Calculated properties

Ba3LaTi4O12 [P4/mmm] was studied in GGA-PBEsol, where its lattice constant a equals 5.598 Å and its lattice constant c equals 7.886 Å.
Within GGA-PBEsol, a (10-10) thin film of NTi2Zn (about 13 Å thick, with Hf for the outermost Ti) is found to have a work function of 3.88 eV.
AuTlBr4 [C2/m] was studied in rVV10, where its shear modulus (Hill average) equals 5.18 GPa, its Young's modulus (Hill average) equals 14.16 GPa and its Poisson's ratio (Hill average) equals 0.366.
Within HSE, the (010) surface plane of monoclinic Be2HgS4Zn [Cm] (3.7 Å film) is found to have an ionization potential of 7.13 eV.
Within MS-PBEl, Ti2Mo2SSe7 [P3m1] is found to have a density of states within about 0.4 eV of the Fermi level of 0.245 states/eV per atom.
The (001) surface plane of tetragonal ordered Mg0.5Zn0.5O [I41/amd] (10.6 Å film) was studied in r²SCAN, where its mean distance to the nearest neighbour equals 2.095 Å, its distance between the film's outermost nuclei equals 8.613 Å and its shortest distance between two atoms equals 2.069 Å.
tetragonal AgPS4Zn [I-4] was studied in WC, where its volume equals 21.5 Å³ per atom. As measured, AgPS4Zn (Pna21) has a volume of 20.59 Å³/atom (diffraction).
Within r²SCAN, a (110) thin film of AuIn2Pd (about 12 Å thick) is found to have a calculated band gap of 0.00 eV.
A sheet of Zr2TaSe6 [R-3] (1 layer) was studied in HSE06+D3(BJ), where its calculated band gap equals 0.00 eV.
The (10-10) surface of AgCuNiSn [R-3m] (5.0 Å film) was studied in HISS (remark: doubtful: it includes the strain energy of another functional's geometry), where its surface energy equals 1.07 J/m².
Within HSE, monoclinic Co12GaSi6Zr2 [Pm] (far pair) (remark: doubtful: it includes the strain energy of another functional's geometry) is found to have an interaction energy of the pair (negative for attraction) of 0.734 eV.
Within HISS, the (100) surface plane of orthorhombic perovskite lanthanum yttriate (6.0 Å film) (remark: doubtful: it includes the strain energy of another functional's geometry) is found to have a surface energy of 1.15 J/m².
Within r²SCAN, orthorhombic AlAs2Ga5Sb4 [Pmm2] is found to have a lattice constant a of 4.239 Å, a lattice constant b of 4.242 Å and a lattice constant c of 17.91 Å.
monoclinic C3N4Ti8 [C2/m] was studied in r2SCAN+D3(BJ)-ATM, where its density of states within about 0.4 eV of the Fermi level equals 0.324 states/eV per atom.
Se at the Bi position (Se_Bi) (12-fold site) in tetragonal Ba5Bi2O2 [P4/mmm] (1 in 8) was studied in GGA-PBEsol, where its substitution energy equals -0.77 eV.
Within r²SCAN, a neutral Au-site vacancy (V_Au) (next to 4 Ag and 8 Au) in orthorhombic AgAu3 [Cmmm] (32-atom cell) is found to have a density of states within about 0.4 eV of the Fermi level of 0.259 states/eV per atom.
orthorhombic Ru5Ta2V [Pbam] was studied in SCAN, where its density of states within about 0.4 eV of the Fermi level equals 0.482 states/eV per atom.
Within HSE06+D3, trigonal ordered In0.5Ga0.5Te [P3m1] is found to have a calculated smallest direct gap of 1.019 eV.
Within GGA-PBEsol, Zn at the Fe position (Zn_Fe) in tetragonal CaFeGe2Ir [I-4m2] (1 in 5) is found to have a substitution energy of 0.14 eV.
A neutral Sn vacancy (site 1 of 3) in Ca2RhIr3Sn4 [P-4m2] (30-atom cell) was studied in r²SCAN, where its density of states within about 0.4 eV of the Fermi level equals 0.459 states/eV per atom.
Within GGA-PBEsol, Te at the Sb position (Te_Sb) in tetragonal magnesium silver antimonide [I-4c2] (1 in 8) is found to have a lattice constant a of 9.167 Å, a lattice constant c of 12.66 Å, a mean distance from the doped site to its 9 nearest neighbours of 3.107 Å and a change in volume per atom of 1.250 %.
A neutral C interstitial in TaPd6Zn [P4/mmm] (32-atom cell, from the pure elements) was studied in PET-OMat-S (machine-learned potential), where its defect formation energy equals 1.75 eV.
Within HSE, Pt at the Pd position (Pt_Pd) (next to 6 Au, 2 Cr and 4 Pd) in monoclinic Au2CrPd3 [P2/m] (1 in 12) is found to have a density of states within about 0.4 eV of the Fermi level of 0.319 states/eV per atom, a net spin moment of the cell of 0.001 μB and a largest spin moment on one atom of 3.695 μB.
Within r2SCAN+SOC, orthorhombic Cu3PtZn4 [Pmma] is found to have a density of states within about 0.4 eV of the Fermi level of 0.281 states/eV per atom.